Computed values

| formula | symmetry | system | method | remark | result | measured |
|---|---|---|---|---|---|---|
| Mg₂(SeO₃)F₂ | Pnma | - | DFT-r2SCAN | - | Fröhlich coupling constant α for electrons 5.70; Fröhlich electron-phonon coupling parameter for holes 8.02; average longitudinal optical (LO) phonon energy 67 meV | - |
| Ag2MgInF7 | Imma | holes | r²SCAN with spin–orbit coupling | The holes are so heavy that they may hop rather than move in bands, which the calculation assumes | Seebeck coefficient at 600 K and a carrier concentration of 1e+18 cm⁻³ 860 uV/K; Seebeck coefficient at 600 K and a carrier concentration of 1e+19 cm⁻³ 661 uV/K; Seebeck coefficient at 600 K and a carrier concentration of 1e+20 cm⁻³ 463 uV/K; Seebeck coefficient at 600 K and a carrier concentration of 1e+21 cm⁻³ 261 uV/K | - |
| Mg2GeS4 | Pnma | - | DFT-HSE06 | - | electronic dielectric constant 4.81; optical index n 2.19; linear birefringence 0.135; reflectance in the transparent region below the gap 0.140; electronic polarizability volume 19.3 Å³ per formula unit | - |
| Sm3NiAlS7 | P63 | - | DFT-HSE06 | - | electronic dielectric constant 6.38; optical index n 2.53; linear birefringence 0.027; reflectance in the transparent region below the gap 0.187; electronic polarizability volume 38.9 Å³ per formula unit | - |
| KZnAs | P6₃/mmc | n-type carriers | HSE06 with spin–orbit coupling | - | Seebeck coefficient at 300 K and a carrier concentration of 1e+18 cm⁻³ -233 uV/K; Seebeck coefficient at 300 K and a carrier concentration of 1e+19 cm⁻³ -82 uV/K; Seebeck coefficient at 300 K and a carrier concentration of 1e+20 cm⁻³ -25 uV/K | - |
| Sr₂MnAlO₅ | Ima2 | 300 K | r²SCAN+U | - | median phonon MFP for thermal transport 18 nm; median v_g of heat-carrying phonons 3.4 km s⁻¹; median τ of heat-carrying phonons 5.2 ps | - |
| Ca2NiCoSi4O12 | C2 | - | r²SCAN+U | without LO-TO splitting | maximum zone-center phonon frequency (no LO-TO splitting) 1048 1/cm | - |
| ZrSe | Pnma | - | DFT-r2SCAN | - | Zr rms displacement from equilibrium along a, ⟨u_a²⟩^(1/2), at 298 K 0.063 angstrom; rms displacement u_rms of Zr along [010] at T = 298 K 0.072 angstrom; rms thermal displacement of Zr atoms parallel to c at 298 K 0.067 angstrom; Se rms displacement from equilibrium along a, ⟨u_a²⟩^(1/2), at 298 K 0.070 angstrom; rms displacement u_rms of Se along [010] at T = 298 K 0.069 angstrom; rms thermal displacement of Se atoms parallel to c at 298 K 0.071 angstrom | - |
| Ni4B3 | C2/c | - | DFT-PBEsol | - | ħω_p 2.9 eV; rms Fermi velocity 0.25 ×10⁶ m/s; ω_log 27 meV; α²F(ω)/ω-weighted RMS phonon energy 38 meV; product λ⟨ω²⟩ of electron-phonon coupling strength and mean-square phonon energy 450 meV²; phonon energy at 50% of the integrated e-ph coupling strength λ 26 meV | - |
| CaBiO₃ | R3 | - | DFT-r2SCAN | without LO-TO splitting | maximum zone-center phonon frequency (no LO-TO splitting) 590 1/cm | - |
| SrGa2As2 | P2/m | holes | HSE06 with spin–orbit coupling | - | Seebeck coefficient at 600 K and a carrier concentration of 1e+18 cm⁻³ 499 uV/K; Seebeck coefficient at 600 K and a carrier concentration of 1e+19 cm⁻³ 303 uV/K; Seebeck coefficient at 600 K and a carrier concentration of 1e+20 cm⁻³ 123 uV/K | - |
| EuOs₂P₂ | I4/mmm | - | DFT-r2SCAN | - | mean atomic volume 17.7 Å³ per atom | - |
| YCu₃S₃ | P3̄1m | - | DFT-r2SCAN | - | Fröhlich coupling constant α for electrons 0.939; polaron binding energy E_pol (electron) 32 meV; polaronic electron mass 1.0 mₑ; Fröhlich electron-phonon coupling parameter for holes 0.742; binding energy of the hole polaron 25 meV; polaron-renormalized hole effective mass 0.72 mₑ | - |
| Zr2Al4C5 | R-3m | - | HSE06 with spin–orbit coupling | - | Seebeck coefficient along a at zero doping and T = 300 K -12 uV/K; Seebeck coefficient along a at zero doping and T = 600 K -21 uV/K; Seebeck coefficient along a at zero doping and T = 900 K -25 uV/K; intrinsic S_cc(300 K) 1 uV/K; intrinsic S_cc(600 K) 5 uV/K; intrinsic S_cc(900 K) 16 uV/K | - |
| Ga₂TeSe₂ | I4₁md | n-type carriers | HSE06 with spin–orbit coupling | - | peak thermoelectric power factor per relaxation time at 300 K 12 ×10¹⁰ W/(m K² s); peak thermoelectric power factor per relaxation time at 600 K 35 ×10¹⁰ W/(m K² s); peak thermoelectric power factor per relaxation time at 900 K 51 ×10¹⁰ W/(m K² s) | - |
| NbVO4 | C2/m | - | r²SCAN+U and HSE06 | - | frequency ω of the strongest infrared-active mode 473 1/cm; integrated IR intensity (strongest peak) 2607 km/mol; total infrared absorption intensity 8828 km/mol; highest longitudinal-optic (LO) polar mode frequency 964 1/cm | - |
| BaO2 | Cmce | - | DFT-r2SCAN | has imaginary modes; without LO-TO splitting | maximum zone-center phonon frequency (no LO-TO splitting) 886 1/cm | BaO2 (I4/mmm): highest zone-centre phonon = 843 cm⁻¹ (powder, Raman) |
| HoRuSi | Pnma | - | DFT-r2SCAN | - | plasma energy ħω_p along a 2.1 eV; b-axis plasma energy 3.7 eV; plasma energy along the c axis 3.0 eV | - |
| monoclinic CoSb₂ | P2₁/c | holes | r²SCAN with spin–orbit coupling | The undoped crystal's own electrons and holes change the coefficient by 10 μV/K or more up to 10²⁰ per cm³ at 300 K, up to 10²⁰ at 600 K and up to 10²¹ at 900 K, and the second set's often at heavier doping and lower temperature too. Those values, of which some even have their sign reversed, hang on the overlap, and on giving electrons and holes the same relaxation time. HSE06 gives these bands no gap | Seebeck coefficient at 300 K and a carrier concentration of 1e+18 cm⁻³ 2 uV/K; Seebeck coefficient at 300 K and a carrier concentration of 1e+19 cm⁻³ 5 uV/K; Seebeck coefficient at 300 K and a carrier concentration of 1e+20 cm⁻³ 32 uV/K; Seebeck coefficient at 300 K and a carrier concentration of 1e+21 cm⁻³ 24 uV/K | - |
| ZnAlCrS4 | Imma | - | DFT-r2SCAN | - | mean atomic volume 17.9 Å³ per atom | - |
| CdAl₄O₇ | C2/c | 300 K | DFT-r2SCAN | - | 50% quantile of the κ_L-weighted phonon frequency distribution for a 100 nm grain size 109 1/cm; 90% quantile of the κ_L-weighted phonon frequency distribution for a 100 nm grain size 373 1/cm | - |
| TiRh₃ | Pm3̄m | - | DFT-r2SCAN | - | mean atomic volume 13.9 Å³ per atom | volume = 13.96 Å³/atom (diffraction) |
| Ba₂ScAlS₅ | Cmc2₁ | - | r²SCAN+rVV10 and r²SCAN | signs depend on the cell's orientation | e15 0.06 C/m²; e24 -0.01 C/m²; e31 -0.10 C/m²; e32 0.30 C/m²; e33 -0.11 C/m² | - |
| BaSrAg₂Te₂F₂ | P4mm | - | DFT-r2SCAN | - | phonon cutoff frequency 326 1/cm; highest zone-centre LO frequency 326 1/cm; average phonon wavenumber 120 1/cm; Debye temp. (from avg. phonon frequency) 231 K; maximum phonon gap width Δω_max 17 1/cm; zero-point energy 22.4 meV/atom | - |